Calculated properties

GW (G₀W₀@r2SCAN) gives Cl(F) in HfVF₆ in Fm-3m (16.7% Cl-doped) a calculated largest spacing between adjacent energy levels near the Fermi level of 4.882 eV and a calculated electronic gap between occupied and empty levels of 4.882 eV.

HISS gives Br(I) (site 1 of 2) in KScTl₂I₆ in R3 (1/18 substitution) a calculated largest spacing between adjacent energy levels near the Fermi level of 3.765 eV and a calculated electronic gap between occupied and empty levels of 3.765 eV.

DFT-r2SCAN predicts that Pb(Ir) in a sheet of IrSF (1/12 substitution) has a calculated largest spacing between adjacent energy levels near the Fermi level of 1.361 eV.

DFT-HSE06 gives Nb₂Tl₅S₄Br₉ in C2/m a calculated largest spacing between adjacent energy levels near the Fermi level of 2.684 eV and a calculated electronic gap between occupied and empty levels of 2.684 eV.

PBEsol+U+D3(BJ) predicts that K4BaU3O12 in Im-3m has a calculated largest spacing between adjacent energy levels near the Fermi level of 2.940 eV and a calculated electronic gap between occupied and empty levels of 2.940 eV.

DFT-HSE06 predicts that Vac(Sn)[0] in Sr₆Sn₂O in P2₁/c (36-atom supercell) has a calculated largest spacing between adjacent energy levels near the Fermi level of 0.443 eV and a calculated electronic gap between occupied and empty levels of 0.000 eV.

DFT (LDA) gives a neutral S-on-Se antisite in Zn3S2Se in I-4m2 (30-atom cell) a calculated largest spacing between adjacent energy levels near the Fermi level of 1.452 eV and a calculated electronic gap between occupied and empty levels of 1.452 eV.

DSH gives ScAl₂N₃ in P3m1 a calculated largest spacing between adjacent energy levels near the Fermi level of 5.040 eV and a calculated electronic gap between occupied and empty levels of 5.040 eV.

DFT-PBEsol gives Cu(Ge) in chalcopyrite magnesium germanium arsenide (1/10 substitution) a calculated largest spacing between adjacent energy levels near the Fermi level of 0.561 eV and a calculated electronic gap between occupied and empty levels of 0.000 eV.

DFT-HSE06 predicts that Fᵢ[0] in lanthanum diselenide in C2/m (24-atom supercell) has a calculated largest spacing between adjacent energy levels near the Fermi level of 2.046 eV and a calculated electronic gap between occupied and empty levels of 0.000 eV. Experiment gives LaSe2 (P21/c) a band gap of 1.06 eV (film, optical transmission).

HSE03 predicts that a neutral As vacancy in In2PAs in P3m1 (36-atom cell) has a calculated largest spacing between adjacent energy levels near the Fermi level of 0.635 eV, a total spin moment ms of the cell of 1 μB and a largest local spin magnetic moment μ_spin of 0.043 μB.

DD-r2SCANH gives Cd(Ti) in Ruddlesden-Popper strontium orthotitanate in I4/mmm (1/5 substitution) a calculated largest spacing between adjacent energy levels near the Fermi level of 2.608 eV, a calculated electronic gap between occupied and empty levels of 1.105 eV, a total spin moment ms of the cell of 2 μB and a largest local spin magnetic moment μ_spin of 0.351 μB. Experiment gives undoped Sr2TiO4 (I4/mmm) a band gap of 3.52 eV (powder, 295 K, diffuse reflectance).